Crystal  System  Method  Average volume per atom [Å³/atom]  measured
MgSiO3 ilmenite  (0001)-plane biaxial strain: -1.5%  rigid-ion Morse (force field)  9  unstrained MgSiO3 (R-3): volume = 8.75 Å³/atom (diffraction)